Q: What does DFT-PBEsol give for Na2SrO2 (P-3m1)?
A: The cell volume per atom is 15 Å³ per atom.

Q: What does DFT-r2SCAN give for a Hf4Rh3Zn(100) slab (I4/mmm) (4.6 Å film)?
A: The surface energy per unit area is 1.6 J/m2.

Q: What does r2SCAN+SOC give for a CrRh(110) slab (P4/mmm) (11.1 Å film) (remark: doubtful: the reference from which the result counts may be unsound)?
A: The surface energy per unit area is 1.3 J/m2.

Q: What does DFT-HSE06 give for Ca4GeTe3S2 (P1) (remark: doubtful: two programs disagree under PBEsol)?
A: The index of refraction at 589 nm is 2.757.

Task: estimate the DFT-r2SCAN result for Sr5Nb3VO15 (P3m1) (remark: doubtful).
Answer: CBM effective mass 4.11 m0

Q: What does MACE-MPA-0 (machine-learned potential) give for MnCo4Ga5 (P4/mmm)?
A: The cell volume per atom is 12 Å³ per atom.

Task: estimate the DFT-PBEsol result for Ag substituting for Ca in Ca3N2 (R-3c) (1 in 18).
Answer: M_tot per cell 1 μB and highest spin moment of any atom 0.149 μB

Q: What does GAM give for the (001) surface plane of cadmium hexafluorozirconate (CdZrF6) (Fm-3m) (16.9 Å film) (remark: doubtful: it includes the strain energy of another functional's geometry)?
A: The surface energy per unit area is 0.3 J/m2.

Task: estimate the DFT-HSE06 result for a Ti2Pt2In(100) slab (P4/mbm) (7.4 Å film).
Answer: theoretical band gap 0.0 eV

Task: estimate the MACE-MPA-0+D3(BJ) (machine-learned potential) result for a germanium substitutional on carbon in copper(I) dicyanamide (CuC2N3) (Cmcm) (1 in 12).
Answer: substitution energy E_sub 0.8 eV

Q: What does DFT-r2SCAN give for a tetragonal yttrium orthoniobate(101) slab (I4_1/a) (4.7 Å film)?
A: The theoretical minimum vertical band gap is 4.354 eV.
When bulk YNbO4 (C2/c) is measured, the band gap is 4.4 eV (transmittance).

Task: estimate the DFT-PBEsol result for a Pd2Au3In2(100) slab (C2/m) (8.6 Å film).
Answer: WF 4.7 eV

Q: What does DFT-PBEsol give for a (110) film of Fe2PtAu (about 8 Å thick, with Cu for the outermost Au)?
A: The mean NN distance is 2.571 angstrom, the vertical distance between the top and bottom atoms is 5.602 angstrom and the substituent–host NN distance in the slab is 2.579 angstrom.

Task: estimate the r2SCAN+rVV10 result for a CsScMnBr6(11-20) slab (P312) (10.2 Å film).
Answer: highest spin moment of any atom 4.609 μB

Task: estimate the GW (G0W0@r2SCAN) result for an InAlPSb(010) slab (Cc) (8.5 Å film).
Answer: theoretical minimum vertical band gap 2.390 eV

Q: What does DFT-PBEsol give for a chlorine substitutional on oxygen (4-fold site) in Na2SiTeO6 (R3) (1 in 24)?
A: The M_tot per cell is 1 μB and the highest spin moment of any atom is 0.145 μB.

Q: What does r2SCAN+D3(BJ) give for a bismuth substitutional on tellurium (site 1 of 3) in a sheet of Pt4S2Se3Te3 (1 in 6)?
A: The cell length a is 3.741 angstrom, the lattice parameter b is 6.532 angstrom, the vertical distance between the top and bottom atoms is 8.396 angstrom, the average nearest-neighbor distance at the 3-coordinate dopant site is 2.739 angstrom and the areal strain based on area per atom is -0.492 %.

Task: estimate the DFT-PBEsol result for the (001) surface of LiScF4 (I41/a) (12.5 Å film).
Answer: ionization potential 9.2 eV

Task: estimate the HSEsol result for the (100) surface of CdHg4Se2Te3 (I-4m2) (9.0 Å film) (remark: doubtful: it includes the strain energy of another functional's geometry).
Answer: surface energy per unit area 0.2 J/m2

Task: estimate the DFT-PBEsol result for a (111) film of YSn3 (about 11 Å thick, with Ga for the outermost Sn).
Answer: WF 3.8 eV

Task: estimate the DFT-PBEsol result for a (001) film of Pt2SnBi (about 15 Å thick ({10-10} on the underlying hexagonal axes)) (remark: doubtful).
Answer: density of states N(E) averaged over approximately EF ± 0.2 eV 0.455 states/eV per atom

Q: What does DFT-PBEsol give for V3Zn3Al (P63/m)?
A: The density of states N(E) averaged over approximately EF ± 0.4 eV is 0.685 states/eV per atom.

Task: estimate the optPBE-vdW result for BaBiCuS3 (Cmcm).
Answer: formation energy per atom -1.1 eV atom⁻¹

Task: estimate the DFT-r2SCAN result for Zr3HfTi2Pd6 (Cmmm).
Answer: cell volume per atom 18 Å³ per atom